Calculations on Ti3Fe5Co4Al4 (P-43m) with r2SCAN yield a V/N of 11.8 Å^3/atom.

Calculations on chalcopyrite CdSnP2 (I-42d) with r2SCAN yield a mass per unit volume of 4.77 g cm⁻³, an energy above the convex hull of competing phases of -27 meV per atom and an atomisation energy per atom of 2.95 eV per atom. As measured, it has a density of 4.85 g/cm³ (chalcopyrite, 298 K, X-ray).

With r2SCAN, we obtain for trigonal Ca₄CoO₅ (No. 156) a magnetic moment of 0.00 Bohr magnetons per atom.

Calculations on orthorhombic C₇H₁₂N₂Cl₂ (No. 63) with HSE06+D3 yield a V/N of 10.6 Å^3/atom.

With r2SCAN, we obtain for trigonal RbSbO₃ (No. 143) a mass per unit volume of 5.04 g cm⁻³, an energy above the convex hull of competing phases of 29 meV per atom and an atomisation energy per atom of 4.08 eV per atom.

Calculations on tetragonal CsSrSb (No. 129) with HSE06 yield a theoretical smallest valence-to-conduction band separation at the same k-point of 2.06 eV.

With r2SCAN+U+rVV10, we obtain for triclinic FeTiI₄ (No. 2) a V/N of 33.3 Å^3/atom.

With r2SCAN, we obtain for V4MoC4 (I4/m) a formation energy of -0.52 eV per atom.

Calculations on MgFe3V2O8 (C2/m) with r2SCAN yield a mass per unit volume of 4.80 g cm⁻³, an energy above the convex hull of competing phases of -6 meV per atom, an atomisation energy per atom of 5.62 eV per atom and a DOS at the Fermi level of 0.54 per eV per atom.

Calculations on cubic potassium trichlorostannate (KSnCl₃) (No. 198) with r2SCAN+rVV10 yield a magnetic moment of 0.00 Bohr magnetons per atom.

With r2SCAN, we obtain for MgCoSi (P4122) a largest local moment of 0.98 μB, a net magnetization of 0.27 T, an absolute DOS spin polarization at EF of 35 % and an energetic preference for ferromagnetism over the lowest-lying alternative ordering of 42 meV per magnetic atom.

With r2SCAN, we obtain for tetragonal SrAl₂Ge₂ (No. 139) a V/N of 22.4 Å^3/atom.

Calculations on GdLuO3 (Pnma) with r2SCAN yield a theoretical smallest valence-to-conduction band separation at the same k-point of 4.37 eV.

With r2SCAN, we obtain for hexagonal iron phosphate (FePO₄) (No. 181) a mass per unit volume of 2.61 g cm⁻³, an energy above the convex hull of competing phases of 31 meV per atom and an atomisation energy per atom of 5.32 eV per atom. As measured, FePO4 (phase not stated) has a density of 3.04 g/cm³.

With PBE, we obtain for orthorhombic Mn₂Pd₄ZnGa (No. 65) a mass per unit volume of 9.46 g cm⁻³, an energy above the convex hull of competing phases of 27 meV per atom, an atomisation energy per atom of 3.72 eV per atom and a DOS at the Fermi level of 0.31 per eV per atom.

With PBE, we obtain for Cs2AgBiI6 (Fm-3m) a theoretical smallest valence-to-conduction band separation at the same k-point of 1.50 eV.

With PBE, we obtain for rhombohedral Gd₂Mg₈Bi₇ (No. 166) a formation energy of -0.38 eV per atom.

With PBE, we obtain for TlBOF2 (Pnma) a magnetic moment of 0.00 Bohr magnetons per atom.

With r2SCAN+rVV10, we obtain for AcAuN (C2/m) a V/N of 21.9 Å^3/atom.

Calculations on cubic molybdenum trifluoride (MoF₃) (No. 221) (transition: Néel) with r2SCAN+U fit to orders, Monte Carlo yield a T_N from exchange constants fitted to spin-configuration energies of 256 K. When MoF3 (R-3c) is measured, the Néel temperature is 185 K.

With r2SCAN+rVV10, we obtain for cubic CsK₂P (No. 225) a mass per unit volume of 3.09 g cm⁻³ and an atomisation energy per atom of 1.90 eV per atom.

With r2SCAN, we obtain for YMnFeO4 (C2/m) a largest local moment of 3.75 μB, a net magnetization of 0.00 T and an energetic preference for ferromagnetism over the lowest-lying alternative ordering of -199 meV per magnetic atom.

With r2SCAN, we obtain for Ba2LuOsO6 (Fm-3m) a mass per unit volume of 8.51 g cm⁻³ and an atomisation energy per atom of 6.11 eV per atom.

With HSE06, we obtain for trigonal K₂Pb₂BiSb (No. 156) a theoretical bandgap of 0.52 eV.